## SiO2 [C2]
PET-OMAD-S (machine-learned potential) results
volume: 17.3 Å³/atom
lab value: SiO2 (P3221): volume 12.55 Å³/atom (diffraction)

## PtSiCSn [P3m1], at 9 GPa
PET-OMat-S (machine-learned potential) results
volume: 15.6 Å³/atom

## AsBiIP [P3m1], at 1 GPa
PBE+D3 results
volume: 26.9 Å³/atom

## HfO8Zr3 [Pmm2]
SevenNet-l3i5 (machine-learned potential) results
volume: 11.6 Å³/atom

## GaIn4Sb5 [Cm]
PET-OMat-S (machine-learned potential) results
volume: 35.2 Å³/atom

## GeO8Sn3 [C2/m], -2.4% uniaxial strain along [010]
DFT (PBEsol) results
volume: 11.4 Å³/atom

## A15 GaV3, spins ferromagnetic
DFT (r2SCAN) results
remark: doubtful
volume: 13.5 Å³/atom

## alpha-PbF2 [Pnma]
DFT (PBEsol) results
volume: 15.8 Å³/atom
lab value: volume 15.91 Å³/atom (diffraction)

## Ge2MgO6Zn [C2/c]
DFT (PBEsol) results
volume: 11.1 Å³/atom

## HfO3Pb [P4mm], at 4 GPa
PET-OMat-S (machine-learned potential) results
volume: 14.1 Å³/atom
lab value: HfO3Pb (Pbam) at ambient pressure: volume 14.12 Å³/atom (diffraction)

## Ba2O9SrTi3 [Cmmm]
DFT (PBEsol) results
volume: 12.3 Å³/atom

## cubic perovskite O3RuSr
DFT (PBEsol) results
volume: 12.0 Å³/atom
lab value: O3RuSr (Pnma): volume 12.08 Å³/atom (diffraction)